Computed values

Co2PtMn [Pmmm, #47] by DFT (LDA) (remark: not the ground state; doubtful) => computed band gap 0.00 eV
magnesium tetraboride (MgB4) [Pnma, #62], (001) in-plane biaxial strain of +1.2% by DFT-PBEsol => volume 9.0 Å³/atom; vs lab value: unstrained MgB4 (Pnma): volume = 9.04 Å³/atom (diffraction)
KAuC2N2 [R-3m] by HSE06+BSE => binding energy E_bind of the lowest momentum-direct exciton 1.692 eV, excitation energy of the lowest-lying bright excitonic state 3.135 eV, n at 589 nm including e–h interaction 1.846; vs lab value: KAuC2N2 (R-3): refractive index = 1.6005 (at 589 nm, in the basal plane)
Cs2NpBr6 [Fm-3m] by DFT-r2SCAN (remark: not the ground state; doubtful) => bulk modulus B0 11 GPa
Ti5Cu6Al [Immm, #71], +1.6% biaxial strain in (010), no Poisson relaxation by DFT-HSE06 => density of states within about 0.4 eV of the Fermi energy 0.460 states/eV per atom, spin polarization near EF -4.25 %, highest spin moment of any atom 1.135 Bohr magnetons
Ba2UCrO6 [P4/mmm, #123], ordered, space group P4/mmm, 67% unlike pairs by DFT-r2SCAN => highest spin moment of any atom 2.780 Bohr magnetons
Pt2CoAl3 [P4/mmm, #123] by PBEsol+DMFT => max. long-lived d moment (PM state) 0.248 Bohr magnetons, largest instantaneous d-shell magnetic moment 1.323 Bohr magnetons, quasi-particle mass in units of the bare band mass 1.243
Hf3ZrO8 [Amm2, #38], +3% biaxial strain in (001), no Poisson relaxation by DFT-r2SCAN => nearest-neighbor distance averaged over all atoms 2.089 angstrom, shortest center-to-vertex distance in the Zr coordination polyhedron 2.096 angstrom, maximum distance from Zr to its first-shell neighbors 2.098 angstrom
In7Pb5 [Pmm2, #25] by DFT-PBEsol => bulk modulus B0 45 GPa
Cs2LiFeC6N6 [Fm-3m, #225] by DFT (LDA) => density of states within about 0.4 eV of the Fermi energy 0.270 states/eV per atom, spin polarization near EF -84.74 %, highest spin moment of any atom 0.827 Bohr magnetons
KNaSrCaBr6 [R3, #146] by TPSS => computed band gap 4.95 eV
Nb3Mo2Cu2 [R3m, #160], under 1.5 GPa by DFT-r2SCAN (remark: doubtful: the average over energy may be far from the value at the Fermi level itself, and can even change the other way) => density of states within about 0.2 eV of the Fermi energy 1.034 states/eV per atom